Simulation summary

When ZnSnF6 (space group R-3) is calculated with r²SCAN, the crystal density is 4.659 g/cm3, the nearest-neighbor distance averaged over all atoms is 1.980 angstrom and the avg. NN distance at the Zn site (6 neighbors) is 2.019 angstrom.
When IrAs2 (P21/c) is measured, the density is 10.86 g/cm³ (300 K) and a = 6.055, b = 6.072, c = 6.159 Å (powder, on the paper's own axes). When iridarsenite (IrAs2) (space group P21/c) is calculated with r²SCAN, the crystal density is 10.71 g/cm3, the nearest-neighbor distance averaged over all atoms is 2.444 angstrom, the lattice parameter a is 6.093 angstrom, the length of lattice vector b is 6.099 angstrom, the c-axis lattice parameter is 6.192 angstrom and the β angle of the conventional unit cell is 112.9 degrees.
When WNi2Al3 (space group P4/mmm) is calculated with r²SCAN, the crystal density is 8.212 g/cm3, the nearest-neighbor distance averaged over all atoms is 2.518 angstrom, the lattice parameter a is 2.758 angstrom, the c-axis lattice parameter is 10.16 angstrom and the avg. NN distance at the W site (12 neighbors) is 2.804 angstrom.
In experiments on Zr3N4 (cubic (c-Zr3N4), I-43d), the density is 7.15 g/cm³. When Zr3N4 (space group Fd-3m) is calculated with HSE, the crystal density is 5.805 g/cm3, the nearest-neighbor distance averaged over all atoms is 2.128 angstrom, the lattice parameter a is 9.104 angstrom and the average nearest-neighbor distance around Zr (CN = 4) is 2.169 angstrom.
We ran r²SCAN on monoclinic ordered TiTa$_{0.5}$Nb$_{0.5}$Cu$_{4}$ (space group #12) and found that its crystal density is 9.200 g/cm3, its nearest-neighbor distance averaged over all atoms is 2.477 angstrom, its lattice parameter a is 8.485 angstrom, its length of lattice vector b is 5.084 angstrom, its c-axis lattice parameter is 8.483 angstrom and its β angle of the conventional unit cell is 120.0 degrees.
In experiments on Pd2SrSi2 (I4/mmm), a = 4.31, c = 9.876 Å (X-ray powder diffraction). When tetragonal Pd$_{2}$SrSi$_{2}$ (space group #139) is calculated with r²SCAN, the crystal density is 6.395 g/cm3, the nearest-neighbor distance averaged over all atoms is 2.643 angstrom, the lattice parameter a is 4.308 angstrom, the c-axis lattice parameter is 9.979 angstrom and the avg. NN distance at the Pd site (4 neighbors) is 2.479 angstrom.
We ran r²SCAN on BaRhNiGa2 (space group I-4m2) and found that its crystal density is 7.035 g/cm3, its nearest-neighbor distance averaged over all atoms is 2.617 angstrom, its lattice parameter a is 4.186 angstrom, its c-axis lattice parameter is 11.81 angstrom and its avg. NN distance at the Ba site (16 neighbors) is 3.530 angstrom.
Experiment gives Cu2ZnSnS4 (I-42m) a density of 4.54 g/cm³ (kesterite, powder, measured density, not X-ray, direct density measurement) and a = 5.434, c = 10.856 Å (single crystal, single-crystal diffraction). When stannite copper zinc tin sulfide is calculated with r²SCAN, the crystal density is 4.603 g/cm3, the nearest-neighbor distance averaged over all atoms is 2.321 angstrom, the lattice parameter a is 5.405 angstrom, the c-axis lattice parameter is 10.85 angstrom and the closest interatomic contact involving tin is 2.441 angstrom.
When tetragonal ordered Cd$_{0.2}$Hg$_{0.8}$Se (space group #82) is calculated with r²SCAN, the crystal density is 7.393 g/cm3, the nearest-neighbor distance averaged over all atoms is 2.667 angstrom, the lattice parameter a is 9.762 angstrom, the c-axis lattice parameter is 6.174 angstrom and the avg. NN distance at the Se site (4 neighbors) is 2.673 angstrom.
When PbZnSe2 (space group Pmn21) is calculated with r²SCAN, the crystal density is 6.280 g/cm3, the nearest-neighbor distance averaged over all atoms is 2.542 angstrom, the lattice parameter a is 4.125 angstrom, the length of lattice vector b is 10.51 angstrom, the c-axis lattice parameter is 5.250 angstrom and the avg. NN distance at the Pb site (4 neighbors) is 3.026 angstrom.
When orthorhombic ordered NaAl$_{0.5}$In$_{0.5}$H$_{4}$ (space group #38) is calculated with r²SCAN, the crystal density is 1.927 g/cm3, the nearest-neighbor distance averaged over all atoms is 1.788 angstrom, the lattice parameter a is 7.115 angstrom, the length of lattice vector b is 7.184 angstrom, the c-axis lattice parameter is 6.605 angstrom and the average nearest-neighbor distance around In (CN = 4) is 1.763 angstrom.
We ran HSE on monoclinic Sc$_{3}$Cd$_{3}$Sb$_{3}$SeS$_{2}$ (space group #8) and found that its crystal density is 4.367 g/cm3, its nearest-neighbor distance averaged over all atoms is 2.615 angstrom, its lattice parameter a is 7.679 angstrom, its length of lattice vector b is 13.32 angstrom, its c-axis lattice parameter is 7.726 angstrom and its β angle of the conventional unit cell is 109.3 degrees.
In the lab, LaSF (tetragonal PbFCl type, P4/nmm) shows a density of 5.54 g/cm³ (X-ray density). We ran r²SCAN on hexagonal LaSF (lanthanum fluoride sulfide) (space group #194) and found that its crystal density is 5.355 g/cm3, its nearest-neighbor distance averaged over all atoms is 2.640 angstrom, its lattice parameter a is 4.175 angstrom, its c-axis lattice parameter is 7.806 angstrom and its avg. NN distance at the S site (12 neighbors) is 3.101 angstrom.
We ran GGA-PBEsol on triclinic ordered PdAl$_{0.5}$Ga$_{0.5}$Te$_{4}$ (space group #2) and found that its crystal density is 7.384 g/cm3, its nearest-neighbor distance averaged over all atoms is 2.707 angstrom, its lattice parameter a is 6.629 angstrom, its length of lattice vector b is 6.674 angstrom, its c-axis lattice parameter is 8.055 angstrom and its average nearest-neighbor distance around Al (CN = 6) is 2.770 angstrom.
When rhombohedral Bi$_{2}$InTlS$_{4}$ (space group #166) (m/n superlattice, m = 1, n = 1) is calculated with r²SCAN, the crystal density is 6.708 g/cm3, the nearest-neighbor distance averaged over all atoms is 2.926 angstrom, the lattice parameter a is 4.118 angstrom, the c-axis lattice parameter is 43.77 angstrom, the average nearest-neighbor distance around Tl (CN = 6) is 3.205 angstrom and the average nearest-neighbor distance around In (CN = 6) is 3.099 angstrom.
We ran r²SCAN on monoclinic ordered LaHf$_{0.25}$Zr$_{0.75}$Ge (space group #12) and found that its crystal density is 7.068 g/cm3, its nearest-neighbor distance averaged over all atoms is 2.990 angstrom, its lattice parameter a is 6.066 angstrom, its length of lattice vector b is 16.58 angstrom, its c-axis lattice parameter is 6.066 angstrom and its β angle of the conventional unit cell is 90.45 degrees.